HgPb2Se6Sn3 [C2/m], -3% uniaxial strain along [010], other dimensions held; r2SCAN meta-GGA (remark: without LO-TO splitting); highest zone-center phonon frequency 177 cm-1
delafossite CoO2Pd, +0.5% uniaxial strain along [0001]; GGA-PBEsol (remark: without LO-TO splitting); highest zone-center phonon frequency 678 cm-1; vs observed: unstrained CoO2Pd (delafossite, R-3m): highest zone-centre phonon = 730 cm⁻¹ (single crystal)
LuTaO4 [Cmc21]; GGA-PBEsol (remark: without LO-TO splitting); highest zone-center phonon frequency 912 cm-1
GaGeMn [P4/nmm], +0.75% shear strain between [110] and [001]; GGA-PBEsol (remark: without LO-TO splitting); highest zone-center phonon frequency 278 cm-1
CuPd2Sn4 [R-3m], +5.4% shear strain between [0001] and [1-100]; HSE06 hybrid DFT (remark: without LO-TO splitting); highest zone-center phonon frequency 208 cm-1
CuSn2 [Fm-3m]; HISS (remark: without LO-TO splitting); highest zone-center phonon frequency 128 cm-1
ordered K0.5Li2.5Bi [P3m1]; r2SCAN meta-GGA (remark: without LO-TO splitting); highest zone-center phonon frequency 422 cm-1
AlSe4W [Cmmm]; GGA-PBEsol (remark: without LO-TO splitting); highest zone-center phonon frequency 352 cm-1
Mn2W [C2/m]; GGA-PBEsol (remark: without LO-TO splitting); highest zone-center phonon frequency 282 cm-1
Lu2YAlO6 [R-3], on the lattice of La2YAlO6; GGA-PBEsol (remark: without LO-TO splitting); highest zone-center phonon frequency 598 cm-1
ordered Cs0.5K0.5NaTe [P-3m1]; GGA-PBEsol (remark: without LO-TO splitting); highest zone-center phonon frequency 172 cm-1
Au3BaSi [R3m]; PET-MAD-S 1.6 (machine-learned potential) (remark: without LO-TO splitting); highest zone-center phonon frequency 298 cm-1